Simulation summary

Task: estimate the DFT-PBEsol result for Sn4HgCd3S4 (Cm, monoclinic) (-1% uniaxial strain along [001]).
Answer: V/N 24.1 Å3/atom

Q: What does DFT-r2SCAN give for Mg3Cd3S2Se4 (P3m1, trigonal)?
A: The V/N is 26.4 Å3/atom.

Q: What does SOGGA give for PtZnTi4 (Cmmm, orthorhombic)?
A: The V/N is 15.4 Å3/atom.

Q: What does BEEF-vdW give for Ti2BN (Cmcm, orthorhombic)?
A: The V/N is 10.2 Å3/atom.

Q: What does DFT-PBEsol give for Ga4Ir2Sc (R-3m, rhombohedral)?
A: The V/N is 15.8 Å3/atom.

Q: What does r2SCAN+SOC give for ZnAu2 (Cmc2_1, orthorhombic)?
A: The V/N is 16.7 Å3/atom.

Q: What does DFT-r2SCAN give for PbIn2Br2I2 (C2/m, monoclinic) (+0.8% biaxial strain in the (100) plane)?
A: The V/N is 39.3 Å3/atom.

Task: estimate the MACE-MPA-0 (machine-learned potential) result for Rb2Li2OBr2 (I4/mmm).
Answer: V/N 25.3 Å3/atom

Task: estimate the rigid-ion Morse (force field) result for h-MgO (P63/mmc).
Answer: V/N 11.3 Å3/atom
Measurements on MgO (Fm-3m) find a volume of 9.34 Å³/atom (diffraction).

Q: What does DFT (LDA) give for AlGaSe2 (P-6m2, hexagonal)?
A: The V/N is 23.6 Å3/atom.

Task: estimate the MEAM (force field) result for PtV (Pm-3m, cubic).
Answer: V/N 13.8 Å3/atom
In the lab, PtV (P4/mmm) shows a volume of 14.08 Å³/atom (diffraction).

Task: estimate the PET-OMat-S (machine-learned potential) result for MgAgCu2 (P4/mmm).
Answer: V/N 14.9 Å3/atom

Task: estimate the MACE-MPA-0 (machine-learned potential) result for Sn3SSeTe (Cm, monoclinic).
Answer: V/N 28.7 Å3/atom

Task: estimate the PET-OMat-S (machine-learned potential) result for Mg3Si2 (P4/mbm, tetragonal).
Answer: V/N 19.2 Å3/atom

Q: What does DFT-PBEsol give for Ni2Pt2Mo (C2/m, monoclinic)?
A: The V/N is 13.2 Å3/atom.

Task: estimate the MACE-MPA-0+D3(BJ) (machine-learned potential) result for Ge3Ga3Sb3SeS2 (P31m, trigonal) (-2% uniaxial strain along [11-20]).
Answer: V/N 26.4 Å3/atom

Q: What does DFT (LDA) give for TiAgAl2 (P4/mmm)?
A: The V/N is 15.4 Å3/atom.

Q: What does DFT-PBEsol give for LiNaRb2Se2 (P-4m2, tetragonal)?
A: The V/N is 28.3 Å3/atom.

Task: estimate the DFT-HSE06 result for MoNb4C2N3 (P-6m2, hexagonal).
Answer: V/N 10.7 Å3/atom

Task: estimate the DFT-HSE06 result for Sn2Si7C (R3m, rhombohedral) (+0.75% biaxial strain in the (0001) plane).
Answer: V/N 20.8 Å3/atom

Task: estimate the SevenNet-l3i5 (machine-learned potential) result for Ca2ZnNi2 (Immm).
Answer: V/N 19.3 Å3/atom

Task: estimate the DFT-r2SCAN result for Li2ScSb (P4/mmm, tetragonal).
Answer: V/N 20.1 Å3/atom

Task: estimate the MS2 result for Au2InZn3 (P-4m2).
Answer: V/N 19.1 Å3/atom

Q: What does DFT-r2SCAN give for AuKS2 (P4/mbm, tetragonal)?
A: The V/N is 24.8 Å3/atom.